{"formula": "HfW2TiO8", "sg": "Cmmm", "xc": "GGA-PBEsol", "density of states within about 0.4 eV of the Fermi level [states/eV per atom]": 0.410}
{"formula": "hcp Al", "sg": "P6_3/mmc", "experiment": "Al (Fm-3m): plasma energy = 14.8 eV, product of resistivity and mean free path = 7.6 10⁻¹⁶ Ω m² (single crystal, by Fuchs' model, residual resistivity against thickness); Al (fcc, Fm-3m): plasma energy = 14.75 eV (optical)", "xc": "GGA-PBE", "density of states within about 0.4 eV of the Fermi level [states/eV per atom]": 0.413, "Drude plasma energy (mean over directions) [eV]": 12.84, "Drude plasma energy (in the basal plane) [eV]": 12.52, "Drude plasma energy (along c) [eV]": 13.45, "resistivity times mean free path, ρλ (mean over directions) [10⁻¹⁶ Ω m²]": 4.727, "resistivity times mean free path, ρλ (in the basal plane) [10⁻¹⁶ Ω m²]": 4.948}
{"formula": "TaSi3C4", "sg": "P3m1", "case": "neutral Si vacancy (site 2 of 3), 32-atom cell", "xc": "GGA-PBEsol", "density of states within about 0.4 eV of the Fermi level [states/eV per atom]": 0.245}
{"formula": "MgLa6Al", "sg": "P4/mmm", "xc": "GGA-PBEsol", "density of states within about 0.4 eV of the Fermi level [states/eV per atom]": 1.271}